DFT results

With optB86b-vdW, we obtain for hexagonal Lu5Si3 (space group P63/mcm, hexagonal) an enthalpy of formation of -0.72 eV/atom.
With DFT (PBE), we obtain for skutterudite CoAs3 an enthalpy of formation of -0.30 eV/atom.
Calculations on rocksalt LiH with PET-OMATPES (a learned potential that was trained on r2SCAN), at its own relaxed structure and not DFT's yield an enthalpy of formation of -0.49 eV/atom. Experimentally, it has a formation enthalpy of -90.6 kJ/mol (298 K).
Calculations on PtHg2 (space group P4/mmm) with r2SCANh yield a TD of 175 K. In experiments on it, the Debye temperature is 167 K (tetragonal, 199Hg Mössbauer recoil-free fraction).
With B3LYP, we obtain for InSb2Se4Br (space group C2/m) (remark: it relaxed far from the starting structure) an average volume per atom of 36.0 Å^3/atom. In experiments on it, the volume is 27.35 Å³/atom (293 K, diffraction).
With BLYP, we obtain for trigonal Pd3P2S8 (space group P-3m1, trigonal) (remark: it relaxed far from the starting structure) a unit cell dimension a of 7.506 Å and a unit-cell edge length c of 14.803 Å. Experimentally, Pd3P2S8 (P-3m1) has a = 6.836, c = 7.239 Å (trigonal, single crystal).
Calculations on monoclinic Tl2BiP2S7 (space group C2/c, monoclinic) with B3LYP (remark: it relaxed far from the starting structure) yield an enthalpy of formation of -0.44 eV/atom.
Calculations on α-B6O with MS2 yield an average volume per atom of 7.3 Å^3/atom. Measurements on B6O (R-3m) find a volume of 7.37 Å³/atom (diffraction).
With rev-vdW-DF2, we obtain for CoGa2O4 (space group Imma) (remark: in its own antiferromagnetic order) a total magnetic moment per atom of 0.00 Bohr magnetons per atom.
With PBE0, we obtain for cubic ZnS2 (space group Pa-3, cubic) (geometry optimized with r2SCAN) a theoretical Eg of 3.19 eV. Measurements on it find a band gap of 2.7 eV.
With DFT (PBEsol), we obtain for rock-salt CoO (space group Fm-3m) an enthalpy of formation of -0.65 eV/atom. Experiment gives it a formation enthalpy of -237.9 kJ/mol.
With HSEsol, we obtain for D022 TaAl3 (space group I4/mmm, tetragonal) a unit cell dimension a of 3.815 Å and a unit-cell edge length c of 8.483 Å. When TaAl3 (I4/mmm) is measured, a = 3.85 Å (TiAl3 type (DO22)).
With r2SCAN meta-GGA, we obtain for tetragonal BaWO4 a highest Γ-point phonon frequency including LO-TO splitting of 946 cm^-1.
Calculations on wurtz-stannite Li2CdGeS4 with AM05 yield an average volume per atom of 21.3 Å^3/atom. Experimentally, it has a volume of 21.10 Å³/atom (296 K, diffraction).
Calculations on C15 LaPt2 with r2SCAN+D4 yield an enthalpy of formation of -1.15 eV/atom.
Calculations on cubic Laves phase GdAl2 with PBEsol, Reuss's bound at 300 K, on the crystal relaxed again in that yield a bulk modulus B of 77 GPa. In experiments on it, the bulk modulus is 80 GPa.